| Compound | Symmetry | Functional | Mean atomic volume [Å^3/atom] | measured |
|---|---|---|---|---|
| monoclinic Cs₂PdTe₂ | C2/m | BLYP | 43 | - |
| SnGe7C2 | I-4m2 | r²SCAN | 19 | - |
| monoclinic GeMnNi₄Si₅ | Cm | MACE-MPA-0 (machine-learned potential) | 14 | - |
| tetragonal AuZr₃ | P4/mmm | r²SCAN+SOC | 22 | AuZr3 (Pm-3n): volume = 20.64 Å³/atom (diffraction) |